DFT results

α-Bi2O3 [P21/c], +1.6% biaxial strain in the (001) plane, other dimensions held by DFT (PBEsol) (remark: without LO-TO splitting) → highest Γ-point phonon frequency 516 cm-1
LaFAt<sub>2</sub> [R3m, no. 160] by HSE06+D3(BJ) → calculated band gap E<sub>g</sub> 2.93 eV
Ba<sub>2</sub>La<sub>2</sub>O<sub>2</sub>SeS<sub>2</sub> [C2/m, no. 12] by DFT (r2SCAN) (remark: doubtful: two programs disagree under PBEsol) → hole effective mass (harmonic mean over directions) 1.013 m_e
In<sub>4</sub>GaAs<sub>5</sub> [R3m, no. 160] by DFT (r2SCAN) → lowest zone-centre optic mode frequency (negative when imaginary) 33.35 cm-1, average κ<sub>L</sub> at 300 K 16.20 W/(m·K), κ<sub>lat</sub> ⊥ c at 300 K 16.95 W/(m·K), direction-averaged lattice contribution to the thermal conductivity at 300 K with every element isotopically pure 16.25 W/(m·K)
A15 Cr<sub>3</sub>Pt, P = 6 GPa by DFT (PBEsol) → V/N 12.1 Å^3/atom; vs measured: Cr3Pt (Pm-3n) at ambient pressure: volume = 13.03 Å³/atom (diffraction)
GaAl<sub>2</sub>PAs<sub>2</sub> [P3m1, no. 156], +1.2% biaxial strain parallel to (0001) by ωB97X → calculated band gap E<sub>g</sub> 6.39 eV
LuClI<sub>2</sub> [P2<sub>1</sub>/m, no. 11] by r2SCAN+D3(BJ) → average distance from Cl to its 3 nearest neighbors 2.755 angstrom
BaSrCrTaO<sub>6</sub> [F-43m, no. 216], P = 8 GPa by PBEsol+SOC (remark: not the ground state) → maximum site-projected spin moment 2.632 Bohr magnetons, largest magnitude of the atomic orbital moment μ<sub>L</sub> 0.044 Bohr magnetons